Calculated properties

[GGA-PBE] tetragonal SnHgSTe (space group No. 123), pressurized to 4 GPa: volume = 25 Å³/atom
[rigid-ion Morse (force field)] orthorhombic ZrO2 (zirconium oxide) (space group No. 29), +1.2% uniaxial strain parallel to [001]: volume = 11 Å³/atom; vs expt.: unstrained ZrO2 (Pca21): volume 11.28 Å³/atom (diffraction)
[r²SCAN] Al2PSb (space group R3m): computed smallest direct gap = 0.897 eV
[PET-OMat-S (machine-learned potential)] TaNbP8 (space group P4/mmm): formation energy = -0.2 eV/atom
[LDA] monoclinic Mo3NbSe8 (space group No. 6): density of states within about 0.4 eV of the Fermi level = 0.353 states/eV per atom
[PBEsol+SOC] rock-salt cesium chloride, (001) plane strained biaxially by +1%: energy relative to the unstrained cell = 0.689 meV/atom, mean in-plane stress, positive in tension = 0.353 GPa
[PET-MAD-S 1.6 (machine-learned potential)] tetragonal Sc4YN5 (space group No. 87), (110) plane strained biaxially by +2%: lowest optical phonon at the zone centre (negative if imaginary) = 188.4 cm⁻¹
[GGA-PBE] cubic HfSiO4 (hafnium orthosilicate) (space group No. 216), (001) plane strained biaxially by +2%: lowest optical phonon at the zone centre (negative if imaginary) = 74.60 cm⁻¹, mean electronic relative permittivity = 2.238; vs expt.: unstrained HfSiO4 (phase not stated): electronic permittivity 3.8
[GGA-PBEsol] tetragonal AgPtZr2 (space group No. 123) (remark: without LO-TO splitting): highest zone-center phonon frequency = 200 cm-1
[HSEsol] trigonal Zr3WS2Se6 (space group No. 156): computed band gap = 0.0 eV
[GFN1-xTB (tight binding)] In2Ga5AlP8 (space group P3m1), +1% uniaxial strain along [1-100]: energy relative to the unstrained cell = 0.681 meV/atom, uniaxial stress, positive in tension = 0.949 GPa
[GGA-PBEsol] rhombohedral Ga4C3 (space group No. 166): lattice constant a = 3.366 Å, lattice constant c = 26.22 Å, density = 6.097 g/cm³, mean distance to the nearest neighbour = 2.005 Å
[GGA-PBE] InGa3As2Sb2 (space group Pm), -3% biaxial strain in the (001) plane: lattice constant a = 7.267 Å, lattice constant b = 4.176 Å, lattice constant c = 7.590 Å, density = 5.461 g/cm³, mean distance to the nearest neighbour = 2.561 Å, shortest distance from Ga to its first shell of neighbours = 2.525 Å
[SevenNet-l3i5+D3(BJ) (machine-learned potential)] trigonal AlGaCu2O4 (space group No. 164): elastic constant C44 = 29.78 GPa
[PBE+D3(BJ)] monoclinic Bi2Sb2Se3Te3 (space group No. 8), -2% uniaxial strain parallel to [010] (remark: doubtful: the gap is so narrow that the bands may be crossed or inverted): computed band gap = 0.1 eV
[r²SCAN] defect chalcopyrite zinc indium telluride, pressurized to 6 GPa: hole mass (harmonic mean over directions) = 0.204 m_e
[GGA-PBE] trigonal ordered Mg0.25Zn0.75O (space group No. 156), (0001) plane strained biaxially by -2.4%: lattice constant a = 3.213 Å, lattice constant c = 10.75 Å, density = 4.912 g/cm³, mean distance to the nearest neighbour = 1.981 Å, shortest distance from Mg to its first shell of neighbours = 1.962 Å, longest distance from Mg to its first shell of neighbours = 1.986 Å
[LDA] CsCl-type rhodium aluminide: lattice constant a = 2.957 Å, density = 8.345 g/cm³, mean distance to the nearest neighbour = 2.561 Å; vs expt.: a = 2.99 Å (CsCl type), density 8.1 g/cm³ (X-ray)
[PBE+D3(BJ)] Al4TeSe2S, 2D sheet, uniaxial strain of +4% in the sheet plane, transverse to the shortest primitive vector: hole mass (harmonic mean over directions) = 0.237 m_e, energy relative to the unstrained cell = 10.21 meV/atom, uniaxial stress, positive in tension = 2.611 N/m
[GGA-PBE] BiSbS3, 2D sheet, biaxial strain ε_∥ = +1.5%: mean distance to the nearest neighbour = 2.771 Å, height between the outermost atoms = 6.474 Å, shortest distance from Sb to its first shell of neighbours = 2.707 Å, longest distance from Sb to its first shell of neighbours = 2.940 Å
[GGA-PBE] monoclinic PtTaTe4 (space group No. 10) (remark: doubtful: it includes the strain energy of another functional's geometry): formation energy = -0.2 eV/atom
[HSE03] hexagonal Al3ScC3 (space group No. 194), -1% uniaxial strain parallel to [0001] (remark: doubtful: the step to a band edge, which was taken from another method's bands, may not hold here): computed band gap = 0.5 eV
[PET-OMAD-S (machine-learned potential)] rhombohedral Ga5PAs2Sb2 (space group No. 160): bulk modulus = 58 GPa
[r²SCAN] trigonal InAlAsBi (space group No. 156), keeping the InAlAsSb lattice: density of states within about 0.2 eV of the Fermi level = 0.077 states/eV per atom